Simulation summary

At the PET-OMat-S (machine-learned potential) level, Rh2CuAl2 [P3m1] (remark: without LO-TO splitting) shows a maximum zone-center phonon frequency (no LO-TO splitting) of 344 cm^-1. At the PBEsol level, AgZn4Al2 [C2/m] shows a bulk modulus B of 82 GPa. According to r2SCAN+D3(BJ), TaTi2S5Se [P3m1] (under 6 GPa pressure) has a D(E) averaged from about 0.2 eV below to about 0.2 eV above EF of 0.298 states/eV per atom. At the HSE06 level, wurtzite cadmium(II) selenide [P63mc] (under biaxial strain of +1% in the (10-10) plane) shows a lattice constant c of 7.159 Å, a mass density of 5.427 g/cc, a mean nearest-neighbour distance of 2.663 Å, a shortest Cd–neighbor distance in the first coordination shell of 2.663 Å, a longest Cd–neighbour distance in the first coordination sphere of 2.678 Å and an out-of-plane strain ε⊥ for the (10-10) orientation of -1.041 %. In the lab, unstrained CdSe (P63mc) shows a density of 5.74 g/cm³ (300 K). In the lab, unstrained CdSe (wurtzite, P63mc) shows a = 4.299, c = 7.011 Å. According to HSE06, CuSi [Immm] has an enthalpy of formation of 0.10 eV per atom. According to PET-OMAD-S (machine-learned potential), rock-salt stannous selenide (uniaxial strain ε = +2.4% along [110]) has a strain energy per atom of 1.728 meV/atom and an axial stress under uniaxial loading (tensile positive) of 0.890 GPa. At the r2SCAN+rVV10 level, Sn3CdO4 [Pmm2] (in the unit cell of MgSn3O4) shows a min. optical phonon freq. at Γ (imag. as negative) of 74.17 cm^-1. According to PBEsol, ordered In1.5Ga0.5Sb [P-3m1] has an enthalpy of formation of 0.02 eV per atom. According to GW (G₀W₀@PBEsol), thallium(I) hexafluoroarsenate [R-3m] (in the unit cell of TlSbF6) has a theoretical smallest direct gap of 9.221 eV. At the PBEsol level, MoWHfTa [F-43m] shows a bulk modulus B of 217 GPa. According to DD-RSH-CAM, InSbS3 [C2/m] (under biaxial strain of +1% in the (100) plane) has a theoretical band gap of 1.79 eV. At the TPSS level, ordered Mg0.2Zn0.8O [R-3m] shows a theoretical smallest direct gap of 1.455 eV. In the lab, Mg0.2Zn0.8O (alloy, Fm-3m) shows a smallest direct gap of 4.73 eV (film, abstract says band gap). At the r2SCAN+SOC level, In2GaNaCl6 [R-3] shows a theoretical smallest direct gap of 3.335 eV. According to PBEsol, ordered WSi0.5Ge1.5 [C2] (in the unit cell of Ti2SiGe3) has a D(E) averaged from about 0.2 eV below to about 0.2 eV above EF of 0.379 states/eV per atom, a polarization-averaged intraband plasma energy of 3.149 eV and a mean ρ0 × λ over crystal directions of 21.15 10⁻¹⁶ Ω m². According to HSE06, ZnLiH3 [R-3c] has a harmonic mean of the directional hole effective masses of 2.479 m0, a shear modulus (VRH average) of 18.67 GPa, a polycrystalline Young's modulus (Hill) of 45.49 GPa, a highest zone-center phonon frequency of the computed cell of 1660 cm^-1, a Voigt-Reuss-Hill Poisson ratio ν_VRH of 0.218 and a polycrystalline longitudinal elastic wave velocity vl of 4.451 km s⁻¹. According to SevenNet-0 (machine-learned potential), Zn2MgGe3As6 [C2] has a min. optical phonon freq. at Γ (imag. as negative) of 56.37 cm^-1. At the rMS-RPBEl level, SnMg [P-6m2] shows a V/N of 24.4 Å³ per atom. According to PET-OMat-S (machine-learned potential), MgZr3Pt2PdAl2 [Amm2] (remark: without LO-TO splitting) has a maximum zone-center phonon frequency (no LO-TO splitting) of 309 cm^-1. At the PBEsol+D3(BJ) level, Cs2LaBiS4 [P2/m] shows an enthalpy of formation of -1.50 eV per atom. At the r2SCAN-L level, Fe2BaPAs [Fmm2] shows a D(E) averaged from about 0.4 eV below to about 0.4 eV above EF of 0.724 states/eV per atom. According to HSE06, ZrSnO4 [Cmmm] has a theoretical smallest direct gap of 3.959 eV. At the r2SCAN level, PbCa3F8 [Pm-3m] shows a harmonic mean of the directional hole effective masses of 2.272 m0, a shear modulus (VRH average) of 37.47 GPa, a polycrystalline Young's modulus (Hill) of 98.27 GPa, a highest zone-center phonon frequency of the computed cell of 397.1 cm^-1, a mixing energy relative to CaF2 and PbF2 in the Fm-3m structure of 18.47 meV/atom and a Voigt-Reuss-Hill Poisson ratio ν_VRH of 0.311. At the r2SCAN level, ScInN2 [P2/m] shows a S-wave velocity of the polycrystalline material of 4.294 km s⁻¹ and a Debye characteristic temperature from elastic data of 618.4 K. According to PBEsol, Hg3Cd3S2Se4 [P1] has an enthalpy of formation of -0.40 eV per atom. According to rMS-RPBEl, Al4N3As [Pmm2] (remark: doubtful: it includes the strain energy of another functional's geometry) has an enthalpy of formation of -0.85 eV per atom. According to PBEsol, tetragonal scheelite bismuth vanadium tetraoxide has a min. optical phonon freq. at Γ (imag. as negative) of 69.81 cm^-1. At the r2SCAN+rVV10 level, TiTaWC3 [P-6] shows a V/N of 10.9 Å³ per atom. According to HSE06, ordered K0.5Li0.5BO2 [I-4] has a theoretical band gap of 7.71 eV. According to rVV10, SnZr2S2Se4 [P3m1] has an enthalpy of formation of -1.07 eV per atom. According to PET-MAD-S 1.6 (machine-learned potential), B2AsSb [R3m] has a V/N of 15.9 Å³ per atom. At the PET-MAD-S 1.6 (machine-learned potential) level, KTlCu4Nb2S8 [Pm] shows a V/N of 23.4 Å³ per atom. At the mBEEF level, ScRhNiGa [F-43m] shows a theoretical band gap of 0.00 eV.